First-principles data

Formula  Symmetry  System  Theory  Remark  Result  experimental value
L10 PtNi  P4/mmm  -  SCAN  -  DOS near E$_{F}$ (about ±0.2 eV) 0.872 states/eV per atom; Fermi velocity averaged over the Fermi surface 4.651 10⁵ m/s; spin polarization near the Fermi level -54.93 %; maximum local spin moment 0.968 Bohr magnetons  Ni0.5Pt0.5 (alloy, Fm-3m): ordered moment = 0.28 μB (for Ni, magnetic diffuse neutron scattering)
orthorhombic CaS$_{3}$ (calcium sulfide)  Pmm2  at 2 GPa  GGA-PBE  doubtful  DOS near E$_{F}$ (about ±0.2 eV) 0.162 states/eV per atom  -
rhombohedral AsGaSe$_{2}$Te  R3m  -  PBEsol+D3(BJ)  -  DOS near E$_{F}$ (about ±0.2 eV) 0.219 states/eV per atom  -
TaWS2Se2  P-6m2  -  DFT-LDA  -  DOS near E$_{F}$ (about ±0.2 eV) 0.461 states/eV per atom  -
hexagonal Au-Al-Sn compound Au$_{2}$AlSn  P$\bar{6}$m2  -2.25% uniaxial strain along [0001]  GGA-PBEsol  -  DOS near E$_{F}$ (about ±0.2 eV) 0.290 states/eV per atom; Fermi velocity averaged over the Fermi surface 10.73 10⁵ m/s  -
orthorhombic ScVSi$_{2}$ (scandium vanadium silicide)  Pmma  at 7.5 GPa  r²SCAN  -  DOS near E$_{F}$ (about ±0.2 eV) 0.786 states/eV per atom  -
tetragonal Li$_{3}$AuI$_{4}$ (lithium gold iodide)  I4/mmm  -  GGA-PBE  -  DOS near E$_{F}$ (about ±0.2 eV) 0.091 states/eV per atom; arithmetic mean of the Voigt and Reuss shear moduli 11.59 GPa; isotropic Young's modulus in the Voigt–Reuss–Hill (VRH) scheme 30.10 GPa; C$_{11}$ 44.90 GPa; C$_{12}$ 15.06 GPa; C$_{13}$ 18.12 GPa  -
HgAg3  Pm-3m  -  DFT-LDA  -  DOS near E$_{F}$ (about ±0.2 eV) 0.252 states/eV per atom; Fermi velocity averaged over the Fermi surface 13.30 10⁵ m/s; arithmetic mean of the Voigt and Reuss shear moduli 30.47 GPa; isotropic Young's modulus in the Voigt–Reuss–Hill (VRH) scheme 84.67 GPa; C$_{11}$ 149.2 GPa; C$_{12}$ 116.9 GPa  -
tetragonal Pb$_{2}$ZrNbO$_{6}$ (lead zirconium niobium oxide)  P4/mmm  +3% uniaxial strain along [001]  GGA-PBEsol  -  DOS near E$_{F}$ (about ±0.2 eV) 0.336 states/eV per atom; strain-induced change in total energy 9.447 meV/atom; longitudinal stress in uniaxial tension (+) or compression (−) 7.193 GPa  -
rhombohedral Ti$_{2}$VTa$_{2}$C$_{5}$ (titanium vanadium tantalum carbide)  R$\bar{3}$m  +3% biaxial strain in the (0001) plane, other dimensions held  MS2  -  DOS near E$_{F}$ (about ±0.2 eV) 0.372 states/eV per atom  -
GeSn4C5  R3m  -  DFT-LDA  -  DOS near E$_{F}$ (about ±0.2 eV) 0.157 states/eV per atom  -
tetragonal Sr$_{2}$TiRuO$_{6}$ (strontium titanium ruthenium oxide)  P4/mmm  +3% biaxial strain in the (001) plane  optB88-vdW  -  DOS near E$_{F}$ (about ±0.2 eV) 0.350 states/eV per atom; strain-induced change in total energy 21.26 meV/atom; mean in-plane stress (negative in compression) 9.118 GPa  -
trigonal Pt-Al compound Pt$_{2}$Al$_{3}$  P$\bar{3}$m1  at 16 GPa  GGA-PBEsol  -  DOS near E$_{F}$ (about ±0.2 eV) 0.165 states/eV per atom  -
Hf2TiN3  Immm  -3% biaxial strain in the (010) plane  GGA-PBEsol  -  DOS near E$_{F}$ (about ±0.2 eV) 0.349 states/eV per atom; strain-induced change in total energy 45.75 meV/atom; mean in-plane stress (negative in compression) -24.53 GPa  -
AgAl  R-3m  -  GGA-PBEsol  -  DOS near E$_{F}$ (about ±0.2 eV) 0.347 states/eV per atom; Fermi velocity averaged over the Fermi surface 9.203 10⁵ m/s  -
RhCu  P-6m2  +2% biaxial strain in the (0001) plane, other dimensions held  revPBE  -  DOS near E$_{F}$ (about ±0.2 eV) 1.354 states/eV per atom; Fermi velocity averaged over the Fermi surface 2.794 10⁵ m/s; spin polarization near the Fermi level -21.77 %; maximum local spin moment 0.296 Bohr magnetons  -
TiTaTe4  P-3m1  -4.5% uniaxial strain along [11-20]  GGA-PBE  -  DOS near E$_{F}$ (about ±0.2 eV) 0.629 states/eV per atom  -
CoClI  -  two-dimensional (2D) nanosheet  GGA-PBE  -  DOS near E$_{F}$ (about ±0.2 eV) 1.308 states/eV per atom; spin polarization near the Fermi level -59.32 %; maximum local spin moment 2.151 Bohr magnetons  -
Ni6Sn2BiSb  Pmm2  -  SCAN  -  DOS near E$_{F}$ (about ±0.2 eV) 0.502 states/eV per atom  -
rhombohedral Hf-W-Ga compound Hf$_{3}$W$_{3}$Ga$_{2}$  R32  -  AM05  -  DOS near E$_{F}$ (about ±0.2 eV) 1.048 states/eV per atom  -
Ge2Si3C3Sn2  R3m  -  DFT-LDA  doubtful: the k-mesh, or the interpolation on it, may be too coarse  DOS near E$_{F}$ (about ±0.2 eV) 0.082 states/eV per atom  -
hexagonal Dy-Y compound DyY  P$\bar{6}$m2  +0.8% uniaxial strain along [0001]  DFT-LDA  -  DOS near E$_{F}$ (about ±0.2 eV) 5.893 states/eV per atom; Fermi velocity averaged over the Fermi surface 0.769 10⁵ m/s; spin polarization near the Fermi level -72.95 %; maximum local spin moment 4.602 Bohr magnetons; strain-induced change in total energy 0.478 meV/atom; longitudinal stress in uniaxial tension (+) or compression (−) 0.557 GPa  -
MoRu4  P-6m2  -  GGA-PBEsol  -  DOS near E$_{F}$ (about ±0.2 eV) 0.941 states/eV per atom  -
tetragonal LaAgSb$_{2}$ (lanthanum silver antimonide)  P4/nmm  -  r²SCAN  -  DOS near E$_{F}$ (about ±0.2 eV) 0.231 states/eV per atom  -